Within DFT-PBE, SrBaH₃NO₆ (P-6) is found to have a calculated E_gap of 2.86 eV.
The (010) surface plane of Al₃GaPAs₃ (Cm) (4.0 Å slab) was studied in HSE06@PBE, where its calculated E_gap equals 2.61 eV.
In the lab, IrS2 (orthorhombic, Pnma) shows an optical gap of 0.9 eV (polycrystal, p-type). The (001) surface plane of pyrite-type IrS₂ (11.3 Å slab) was studied in DFT-PBEsol, where its calculated E_gap equals 0.00 eV.
Measurements on bulk TeO2 (α, P41212) find an optical gap of 3.75 eV. The (001) surface plane of gamma-TeO₂ (P2₁2₁2₁) (13.2 Å slab) was studied in HSE06@PBE, where its calculated E_gap equals 4.23 eV.
Experimentally, bulk HfO2 (monoclinic, P21/c) has a band gap of 6.0 eV (approximate). Within HSE03, the (100) surface of HfO2 (Pca21) (7.9 Å film) (remark: doubtful: the cells may differ in a second way, such as a distortion that only some of them made, so their differences needn't come from the stated change) is found to have a calculated E_gap of 5.29 eV.
Experiment gives bulk LiO (P63/mmc) an optical gap of 3.0 eV (powder, 295 K, UV/Vis diffuse reflectance). Within HSE06@PBE, the (11-20) surface plane of hexagonal LiO (6.3 Å slab) is found to have a calculated E_gap of 4.42 eV.
When bulk ZnSe (wurtzite, P63mc) is measured, the band gap is 2.8 eV. The (10-10) surface plane of hexagonal ZnSe (10.3 Å slab) was studied in HSE06@PBE, where its calculated E_gap equals 2.72 eV.
MnP-type IrSi was studied in rSCAN, where its calculated E_gap equals 0.00 eV.
Measurements on bulk TlGaTe2 (I4/mcm) find a band gap of 0.84 eV (thermal gap from electrical transport). Within DFT-PBEsol, the (101) surface plane of thallium gallium telluride (TlGaTe₂) (I4/mcm) (5.3 Å slab) is found to have a calculated E_gap of 0.67 eV.
Experimentally, SnS2 (P-3m1) has a band gap of 2.27 eV (monolayer). A 2D form of 1T-SnS₂ (2-layer slab) was studied in HSE06@PBE, where its calculated E_gap equals 2.31 eV.
magnesium iron oxide (MgFe₂O₄) (Fd-3m) was studied in PBE+U (remark: not the ground state), where its calculated E_gap equals 1.41 eV.
In experiments on Al0.5In0.5N (alloy, wurtzite, P63mc), the optical gap is 2.56 eV (film, sputtered on sapphire, degenerate n-type 10^20-10^21 cm-3, Burstein-Moss shifted). Within hybrid DFT (HSE06), the (110) surface of InAlN2 (I-42d) (4.9 Å film) is found to have a calculated E_gap of 1.87 eV.